First-principles data

At the GGA-PBEsol level, Zn3Hg3Se5Te in C2/m shows a cell volume per atom of 21.6 Å³/atom.
At the GGA-PBEsol level, chromium titanium aluminum carbide in P63/mmc shows a unit-cell edge length a of 2.882 Å, a unit-cell parameter c of 17.68 Å, a crystal density of 5.300 g/cm^3, an average nearest-neighbour interatomic distance of 2.096 Å, a shortest bond length from C to its first coordination sphere of 1.944 Å and a distance from carbon to the furthest atom in its first coordination sphere of 2.126 Å. In experiments on TiCr2AlC2 (P63/mmc), a = 2.926, c = 17.867 Å (295 K, powder X-ray diffraction) and the density is 5.04 g/cm³ (ceramic).
At the SevenNet-l3i5 (machine-learned potential) level, Fe3NiSi4 in R3 (at 2.5 GPa) shows a cell volume per atom of 11.0 Å³/atom.
At the r²SCAN level, Sc4RuCo in I422 (at 6 GPa) shows a unit-cell edge length a of 6.197 Å, a unit-cell parameter c of 5.660 Å, a crystal density of 5.192 g/cm^3, an average nearest-neighbour interatomic distance of 2.686 Å, a shortest bond length from Sc to its first coordination sphere of 2.686 Å and a distance from scandium to the furthest atom in its first coordination sphere of 2.686 Å.
According to GGA-PBEsol, HgBiP in R3m has an E_form of 0.15 eV/atom.
At the HSE level, TaWCo6 in Pmm2 (+1% biaxial strain in the (001) plane) shows a total magnetic moment per atom of 0.89 Bohr magnetons per atom.
According to MGGAC, orthorhombic cesium lead bromide has a median optical transition energy E_med of 7.145 eV.
At the GGA-PBEsol level, YRhC in P42/mmc shows a lowest zone-centre optic mode frequency (negative when imaginary) of 76.43 cm-1.
According to rev-vdW-DF2, AsO2 in Im-3m has an optical reflectivity at a wavelength of 589 nm of 37.52 %, a refractive index n (λ = 589 nm) of 1.014, an extinction coefficient κ (λ = 589 nm) of 1.561, a refractive index n (λ = 193 nm) of 2.203 and an extinction coefficient κ (λ = 193 nm) of 0.956.
At the HSE level, CaYFe2O5 in P4/mmm shows a total magnetic moment per atom of 1.00 Bohr magnetons per atom.
At the rSCAN level, WCrPt2 in Cmmm (remark: not the ground state) shows an E_form of -0.18 eV/atom.
According to r²SCAN, ordered Hg0.5Zn0.5S in P63mc has a lowest zone-centre optic mode frequency (negative when imaginary) of 26.01 cm-1.
According to GGA-PBEsol, lithium triniobate in P21/c has an E_form of -2.69 eV/atom.
At the WC level, Sr4CuAuAs2 in I4mm (remark: doubtful) shows a density of states N(E) averaged over approximately E_F ± 0.4 eV of 0.275 states/eV per atom.
According to MS-B86bl, Ti3Sn in Pm-3m (+2.4% biaxial strain in the (110) plane) has a calculated VBM–CBM gap of 0.00 eV.
According to GGA-PBEsol, Ag2FeSnS4 in Fmm2 (+2% biaxial strain in the (001) plane, other dimensions held) has a calculated VBM–CBM gap of 0.00 eV.
At the PET-MAD-S 1.6 (machine-learned potential) level, Li4HF3 in Pm-3m shows a cell volume per atom of 8.0 Å³/atom.
At the PET-OMat-S (machine-learned potential) level, PbHg6Te7 in R3m shows an E_form of -0.17 eV/atom.
According to r²SCAN, CsAgS3 in C2/c (+2% biaxial strain in the (001) plane) has a calculated VBM–CBM gap of 1.64 eV.
According to r²SCAN, Nb2MnTe4 in C2/m (spins up-up-down) has a calculated VBM–CBM gap of 0.00 eV.
According to r²SCAN, Y2NiGe3 in P6/mmm (+3% biaxial strain in the (11-20) plane) has a density of states N(E) averaged over approximately E_F ± 0.4 eV of 0.367 states/eV per atom, an E(ε) − E(0) of 19.67 meV per atom and an average in-plane stress (σ_xx + σ_yy)/2 (tensile > 0) of 5.225 GPa.
According to HISS+SOC, UCd2O5 in C2/c has a calculated VBM–CBM gap of 4.56 eV.
According to r2SCAN+D3(BJ), C14H12N2O4 in P-1 (+1.6% biaxial strain in the (001) plane) has an E(ε) − E(0) of 0.196 meV per atom and an average in-plane stress (σ_xx + σ_yy)/2 (tensile > 0) of 0.152 GPa.
According to PBEsol+D3(BJ), C8H6Te2 in P21/c (remark: doubtful) has a m_e* of 2.55 m0.